Calculated properties

Compound & Space group & Case & experiment & Functional & Remark & Result \\
\hline
NbCd2 & P6/mmm, no. 191 & - & - & HSE06 & - & elastic Debye temperature 312.7 K \\
CsLi2P & R-3m, no. 166 & - & - & rMGGAC & - & mean electron effective mass 0.37 m_e \\
Sr3BN3 & P4/mmm & - & - & rev-vdW-DF2 & - & theoretical smallest direct gap 0.512 eV \\
YRh2Ga2C & Fmmm, no. 69 & - & - & r²SCAN & - & theoretical band gap 0.00 eV \\
Hf2Se2TeS & Pm, no. 6 & - & - & rev-vdW-DF2 & doubtful: it includes the strain energy of another functional's geometry & energy of mixing from HfSeTe and HfSeS in the P3m1 structure 9.042 meV/atom \\
PtAl3 & Cmcm, no. 63 & - & - & r2SCAN+rVV10 & - & density of states within about 0.2 eV of the Fermi level 0.249 states/eV per atom \\
Pt2Al3 & P-3m1, no. 164 & - & formation enthalpy -475 kJ/mol (quoted from the de Boer and Pretorius compilations) & HSE06 & - & formation energy -1.16 eV/atom \\
MgCd7SSe7 & P3m1, no. 156 & (0001) in-plane biaxial strain of -0.5% & - & DD-PBE0 & - & theoretical smallest direct gap 1.788 eV \\
Sn5PbAs6 & Cm, no. 8 & - & - & PET-MAD-S 1.6+D3(BJ) (machine-learned potential) & - & formation energy -0.03 eV/atom \\
AgSb & Fm-3m, no. 225 & - & - & LDA & - & volume 22.2 Å³/atom \\
BaCaMg2In2 & P-3m1 & - & - & optB86b-vdW & - & formation energy -0.36 eV/atom \\
HfMoSn2S8 & C2/m, no. 12 & under an applied pressure of 1 GPa & - & HSE03 & - & volume 22.7 Å³/atom \\